r2SCAN+rVV10 predicts that substitutional Sr on the Mg site in MgAl2O4 spinel (1 in 8) has a substitution energy of 2.08 eV. DFT-r2SCAN predicts that Pb substituting for Mo in W3Mo (C2/m) (1 in 8) has an electronic density of states near the Fermi level (within about 0.4 eV) of 0.435 states/eV per atom. Measurements on GdCu2Si2 (I4/mmm) find a volume of 15.37 Å³/atom (diffraction). MACE-MPA-0 (machine-learned potential) gives GdCu2Si2 (I4/mmm) a V/N of 16.2 Å³ per atom. DFT-r2SCAN gives HfZr5FeNi (Fmm2, orthorhombic) (remark: doubtful: it includes the strain energy of another functional's geometry) a formation energy referenced to the I4/mmm phases of Hf6FeNi and Zr6FeNi of 7.58 meV atom⁻¹.